Simulation summary

UPdIn intermetallic (P31m), neutral In monovacancy (V(In)), 27-atom simulation cell
functional: hybrid DFT (HSE06)
near-Fermi-level density of states (DOS, window half-width ≈ 0.4 eV): 0.542 states/eV per atom
spin polarization near EF: 10.35 %
net spin magnetic moment per cell: 23.27 Bohr magnetons
largest atomic spin magnetic moment: 2.217 Bohr magnetons

SrRhZn intermetallic, (100) slab, approximately 9 Å thick, indexed in the ordered unit cell, with Co on the outermost Rh sites
functional: DFT (r2SCAN)
work function: 3.0 eV

ytterbium chromium silicide YbCr2Si2 (I4/mmm)
functional: DFT (PBEsol)
spin polarization near EF: 22.17 %
largest atomic spin magnetic moment: 0.184 Bohr magnetons

TiMn4Ga intermetallic (F-43m)
functional: DFT (PBEsol)
average volume per atom: 12 Å3/atom

LaY3In2 intermetallic (Pmc21), (110) surface, 4.7 Å thin film
functional: DFT (PBEsol)
work function: 3.4 eV

MoPt2 intermetallic (Immm), (100) surface, 9.6 Å thin film
functional: vdW-DF3-opt1
work function: 4.9 eV

Ca3I16Mn6S2 (C2/m), short dopant–dopant distance
functional: DFT (LDA)
net spin magnetic moment per cell: 28 Bohr magnetons
largest atomic spin magnetic moment: 4.435 Bohr magnetons

Zr3Sn intermetallic (Pm-3m)
functional: DFT (PBEsol)
calculated energy band gap: 0.0 eV
experimental value: Zr3Sn (A15, Pm-3n): band gap = 0 eV (a metal, no gap)

Cu8GaSiGe (Imm2)
functional: DFT (r2SCAN)
average volume per atom: 13 Å3/atom

MgCd4Se5 (I-4), (100) surface, 9.6 Å film
functional: DFT (LDA)
electron affinity: 5.0 eV

magnesium gallium tin oxide Mg3Ga2SnO8 (Cm)
functional: DD-r2SCANH
calculated largest gap near EF: 5.644 eV
calculated energy gap between occupied and unoccupied states: 5.644 eV

niobium gold selenide NbAuSe2 (P63/mmc), (10-10) surface, 8.9 Å thin film
functional: hybrid DFT (HSE06)
remark: doubtful: it includes the strain energy of another functional's geometry
specific surface energy: 0.8 J m⁻²

hafnium zinc carbide Hf2ZnC (R-3m), (11-20) surface, 8.1 Å thin film
functional: PET-MAD-S 1.6 (machine-learned potential)
specific surface energy: 2.4 J m⁻²

SnSbTe3 (P21/m), sheet, 1 layer
functional: MACE-MPA-0 (machine-learned potential)
remark: doubtful: it includes the strain energy of another functional's geometry
formation enthalpy: -0.2 eV atom⁻¹

molybdenum phosphide Mo8P5 (Pm), neutral Mo monovacancy (V(Mo)) (site 3 of 8), 26-atom simulation cell
functional: DFT (PBEsol)
near-Fermi-level density of states (DOS, window half-width ≈ 0.4 eV): 0.613 states/eV per atom

Ga2PSb, (010) film, about 7 Å thick ({11-20} on the underlying hexagonal axes), with B for the outermost Ga
functional: MGGAC
calculated energy band gap: 0.0 eV

Zr2N2BrI (Pmm2)
functional: DFT (LDA)
calculated energy band gap: 1.3 eV

MnAgAl2 intermetallic (P4/mmm), neutral Mn on the Ag site (Mn(Ag)), 32-atom simulation cell
functional: r2SCAN+rVV10
near-Fermi-level density of states (DOS, window half-width ≈ 0.4 eV): 0.390 states/eV per atom
spin polarization near EF: -20.54 %
net spin magnetic moment per cell: 27.12 Bohr magnetons
largest atomic spin magnetic moment: 3.803 Bohr magnetons

strontium palladium silicide Sr3Pd3Si (P-1), neutral Si self-interstitial (Si(i)), 28-atom simulation cell
functional: DFT (r2SCAN)
maximum host-atom displacement Δr_max: 0.792 Å

ReMoS₂Te₂ (Imm2), neutral S-on-Re antisite, 24-atom host supercell
functional: DFT (r2SCAN)
mean outward relaxation of the nearest neighbours around the defect: -0.134 Å
maximum host-atom displacement Δr_max: 0.289 Å

indium ruthenium antimonide In7RuSb8 (P-4m2), long dopant–dopant distance
functional: hybrid DFT (HSE06)
remark: doubtful
calculated largest gap near EF: 0.440 eV
calculated energy gap between occupied and unoccupied states: 0.440 eV

Bi2SbTe4 (Imma)
functional: MACE-MPA-0 (machine-learned potential)
polycrystalline transverse sound velocity: 1.565 km s⁻¹
θD from the mean sound velocity: 157.3 K

barium cobalt oxide BaCoO3 (R-3m)
functional: DFT (PBEsol)
near-Fermi-level density of states (DOS, window half-width ≈ 0.4 eV): 0.577 states/eV per atom
spin polarization near EF: -63.11 %
largest atomic spin magnetic moment: 0.797 Bohr magnetons
experimental value: BaCoO3 (hexagonal, chains of face-sharing CoO6 octahedra, P63/mmc): ordered moment = 0.53 μB (for Co, neutron powder diffraction)

titanium tantalum carbide TiTaC (R3m), Sc replacing Ta (Sc(Ta)) (site 1 of 2), 1-in-8 replacement
functional: DFT (r2SCAN)
a-axis lattice constant: 6.140 Å
unit-cell edge length c: 15.06 Å
⟨d⟩ from the doped site to its 3 NNs: 2.262 Å
atomic volume change ΔΩ/Ω0: 1.431 %

Mn2NiPd9Ga2 intermetallic (Cm), long dopant–dopant distance
functional: DFT (LDA)
near-Fermi-level density of states (DOS, window half-width ≈ 0.4 eV): 0.979 states/eV per atom
spin polarization near EF: 10.27 %
net spin magnetic moment per cell: 15.94 Bohr magnetons
largest atomic spin magnetic moment: 3.654 Bohr magnetons

SrIr2In2 intermetallic (I4/mmm), Ge replacing In (Ge(In)), 1-in-10 replacement
functional: DFT (PBEsol)
near-Fermi-level density of states (DOS, window half-width ≈ 0.4 eV): 0.542 states/eV per atom

uranium bismuth telluride UBiTe (P4/nmm), (100) surface, 10.9 Å thin film
functional: PBEsol+D4
work function: 3.9 eV

MnGa12 intermetallic (Im-3), Cu replacing Mn (Cu(Mn)), 1-in-4 replacement
functional: DFT (r2SCAN)
near-Fermi-level density of states (DOS, window half-width ≈ 0.4 eV): 0.357 states/eV per atom
spin polarization near EF: -12.64 %

Sr3CaPd4Ag4 intermetallic (Pmm2)
functional: DFT (r2SCAN)
average volume per atom: 21 Å3/atom

lanthanum zinc tin germanide La2Zn4SnGe3 (P-4m2), neutral Zn monovacancy (V(Zn)) (site 3 of 3), 30-atom simulation cell
functional: DFT (r2SCAN)
near-Fermi-level density of states (DOS, window half-width ≈ 0.4 eV): 0.267 states/eV per atom

Sc4NiCu2Ga intermetallic (R-3m), (11-20) surface, 6.8 Å thin film
functional: DFT (PBEsol)
work function: 3.7 eV

CaMg2Ir (Cmcm), In substituting for Mg, 1 in 16
functional: DFT (PBEsol)
near-Fermi-level density of states (DOS, window half-width ≈ 0.4 eV): 0.451 states/eV per atom